Computed values

crystal  symmetry  system  functional  calculated energy band gap [eV]  expt.
ordered MnCo2Si0.5Ge0.5  #123  m/n superlattice, m = 1, n = 1  HSE06  0.00  -
WC-type ZrTe  -  -  sX-LDA  0.00  -
CsBrCl2  #166  -  DD-RSH-CAM  5.54  -
TaTe2  #187  -  r2SCAN+D3(BJ)  0.00  TaTe2 (C2/m): band gap 0 eV (metallic, no gap)